1. Rh$_2$HfSn(110) slab [Fm$\bar{3}$m, No. 225]: r²SCAN adsorption energy of whole CH4 in r2SCAN -0.26 eV
2. Ni$_2$TiAl [P6$_3$/mmc, No. 194]: r²SCAN density 6.11 g/cm³, cohesive energy 4.96 eV/atom, states at Fermi level 0.69 per eV per atom; vs measured: Ni2TiAl (DO3, Fm-3m): density = 6.38 g/cm³
3. NaInSe$_2$ [R$\bar{3}$m, No. 166]: HSE06 theoretical least direct gap 2.11 eV
4. −1.2% strained Ir$_3$Ru/Ru(0001) surface at 10000 Pa and 160 °C: RPBE (remark: counted from water less hydrogen) energy of adsorbed O 0.80 eV
5. Sc$_2$Ni$_2$Sn [P4/mbm, No. 127], hydrogen in an interstitial position: r²SCAN binding energy of one added H atom 0.57 eV, volume that one added H atom takes up 1.8 Å³, change of the cell's net moment with one H atom added 0.00 μB
6. Rb$_2$MgO$_2$ [Ibam, No. 72]: r²SCAN net moment 0.00 μB/atom
7. Cs3Cu8Se6 [C2/m], (100) surface: PBE surface energy 0.13 J/m2
8. hexagonal InGaO$_3$ [P6$_3$/mmc, No. 194]: vdW-DF-cx theoretical least direct gap 1.76 eV; vs measured: InGaO3 (β-Ga2O3 type, C2/m): band gap = 3.3 eV (approximate)
9. CdTaF7 [Cmcm]: r²SCAN density 4.66 g/cm³, energy above competing phases 8 meV/atom, cohesive energy 4.85 eV/atom
10. CeCuPb [P63mc]: r²SCAN theoretical band gap 0.00 eV
11. MgGaIO$_6$ [P312, No. 149]: r2SCAN+rVV10 volume 10.3 Å³/atom
12. delafossite silver indium oxide [R$\bar{3}$m, No. 166]: HSE06 theoretical band gap 1.56 eV; vs measured: optical gap = 1.9 eV (optical onset)
13. Sr$_2$ZnF$_6$ [P2$_1$/c, No. 14]: PBEsol density 4.61 g/cm³
14. LaBi [Fm-3m]: r2SCAN+rVV10 net moment 0.00 μB/atom
15. germanium defect in Al$_{37}$Ga$_{11}$N$_{48}$: HSE (32% exact exchange) energy over the unstrained binaries 7 meV per cation
16. KBi2CuTe4 [P2/m]: r²SCAN net moment 0.00 μB/atom
17. Pb2BiF7 [Imm2]: r²SCAN density 8.11 g/cm³, cohesive energy 3.95 eV/atom
18. Si: the Si(001) surface with 2 F and 2 O added, structure d5bba3: PBEsol energy from the start -0.31 eV
19. MnGaGe [P4/nmm, No. 129]: r²SCAN density 6.75 g/cm³, energy above competing phases 41 meV/atom, cohesive energy 3.43 eV/atom, states at Fermi level 0.43 per eV per atom
20. cubic Laves phase NdMg$_2$, hydrogen in an interstitial position: r²SCAN (remark: 4f moments left out) binding energy of one added H atom 0.48 eV, volume that one added H atom takes up 3.1 Å³, change of the cell's net moment with one H atom added 0.00 μB
21. RbScCl$_2$F$_2$ [P4/mmm, No. 123], non-spin-polarized: r²SCAN volume 23.2 Å³/atom
22. SrCaPt(110) slab [F$\bar{4}$3m, No. 216]: PBE surface energy 0.58 J/m2
23. Ac2SbTe [P4/mmm]: r²SCAN theoretical band gap 0.00 eV
24. YScCu$_2$(331) slab [Fm$\bar{3}$m, No. 225]: PBE surface energy 1.25 J/m2